{"formula": "TlBiS4", "sg": "P4/nbm", "xc": "vdW-DF3-opt2", "computed band gap E_g [eV]": 0.3}
{"formula": "rhombohedral MgTc(BO₃)₂", "sg": "R3̄", "xc": "r2SCANh", "computed band gap E_g [eV]": 3.2}
{"formula": "LiNi6O7", "sg": "R-3", "xc": "r2SCAN+U", "computed band gap E_g [eV]": 0.0}
{"formula": "Pb15Ti16SnO48", "sg": "P4mm", "xc": "hybrid DFT (HSE06)", "computed band gap E_g [eV]": 2.7}
{"formula": "tetragonal SrSnP₂", "sg": "I4̄2d", "xc": "HSE06+D3", "computed band gap E_g [eV]": 1.6}
{"formula": "Mg2ZnN2", "sg": "P63/mmc", "xc": "evGW0", "computed band gap E_g [eV]": 1.8}
{"formula": "monoclinic BaYZrN₃", "sg": "C2/c", "xc": "HSEsol", "computed band gap E_g [eV]": 2.4}
{"formula": "rhombohedral BeAlPTe", "sg": "R3m", "xc": "hybrid DFT (HSE06)", "computed band gap E_g [eV]": 1.9}
{"formula": "ZnTcO3", "sg": "Pca21", "xc": "hybrid DFT (HSE06)", "computed band gap E_g [eV]": 2.5}
{"formula": "GaGeSe", "sg": "R-3m", "xc": "r2SCAN+D4", "computed band gap E_g [eV]": 0.7}
{"formula": "orthorhombic AuRhS₂", "sg": "Pmmm", "xc": "hybrid DFT (HSE06)", "computed band gap E_g [eV]": 0.0}
{"formula": "rhombohedral PbSeO₃", "sg": "R3m", "xc": "DD-r2SCANH with spin-orbit coupling", "computed band gap E_g [eV]": 3.9, "measured": "PbSeO3 (P21/m): band gap 3.17 eV"}
{"formula": "Zr6TaSbO17", "sg": "Ima2", "xc": "hybrid DFT (HSE06)", "computed band gap E_g [eV]": 4.3}
{"formula": "monoclinic Cs₄Ba₃Bi(CO₃)₄SeF₃", "sg": "Pm", "xc": "rev-vdW-DF2", "computed band gap E_g [eV]": 1.3}
{"formula": "rhombohedral YCuSnSe₃", "sg": "R3m", "xc": "DFT (r2SCAN)", "computed band gap E_g [eV]": 0.8}
{"formula": "Na2ThAs2", "sg": "P-3m1", "xc": "TASK", "computed band gap E_g [eV]": 2.2}
{"formula": "Th2S3-type Ti₂O₃", "xc": "r2SCAN+U", "computed band gap E_g [eV]": 0.9, "measured": "Ti2O3 (corundum, R-3c): band gap 0.2 eV (approximate, semiconducting phase below 390 K)"}
{"formula": "orthorhombic CsRbWO₂F₄", "sg": "Ama2", "xc": "DFT (r2SCAN)", "computed band gap E_g [eV]": 4.6}
{"formula": "trigonal Nb₂CH", "sg": "P3m1", "xc": "DFT (r2SCAN)", "computed band gap E_g [eV]": 0.0}
{"formula": "Tl2(HF2)F", "sg": "Immm", "xc": "hybrid DFT (HSE06)", "computed band gap E_g [eV]": 4.3}
{"formula": "orthorhombic CsYZnSe₃", "sg": "Cmcm", "xc": "hybrid DFT (HSE06)", "computed band gap E_g [eV]": 3.1, "measured": "band gap 2.29 eV (orthorhombic, single crystal, (001) face)"}
{"formula": "triclinic RbK₃Hg₄Sb₄Te₁₀Se₂", "sg": "P1", "xc": "G0W0 with spin-orbit coupling", "computed band gap E_g [eV]": 1.9}
{"formula": "HgZnTe2", "sg": "I-42d", "xc": "hybrid DFT (HSE06)", "computed band gap E_g [eV]": 1.0}
{"formula": "CaO", "sg": "P63/mmc", "xc": "hybrid DFT (HSE06)", "computed band gap E_g [eV]": 4.6, "measured": "CaO (rocksalt, Fm-3m): band gap 6.9 eV"}
{"formula": "rhombohedral PbHfO₃", "sg": "R3c", "xc": "hybrid DFT (HSE06)", "computed band gap E_g [eV]": 4.0, "measured": "PbHfO3 (perovskite, Pbam): band gap 3.4 eV (optical measurement)"}
{"formula": "tetragonal BiMgGaS₄", "sg": "P4/nnc", "xc": "r2SCAN+rVV10", "computed band gap E_g [eV]": 1.8}
{"formula": "cubic K₂TiTeO₆", "sg": "Fm3̄m", "xc": "hybrid DFT (HSE06)", "computed band gap E_g [eV]": 3.0}
{"formula": "Y3O2NS", "sg": "P63mc", "xc": "hybrid DFT (HSE06)", "computed band gap E_g [eV]": 3.4}
{"formula": "Mg12HfV4O18", "sg": "P2/m", "xc": "r2SCANh", "computed band gap E_g [eV]": 1.5}
{"formula": "orthorhombic PtZrO₄", "sg": "Cmmm", "xc": "hybrid DFT (HSE06)", "computed band gap E_g [eV]": 2.1}
{"formula": "hexagonal MgPo", "sg": "P6₃/mmc", "xc": "hybrid DFT (HSE06)", "computed band gap E_g [eV]": 0.9}
{"formula": "monoclinic Li₇V₂O₆F₃", "sg": "C2/m", "xc": "r2SCAN+U", "computed band gap E_g [eV]": 1.5}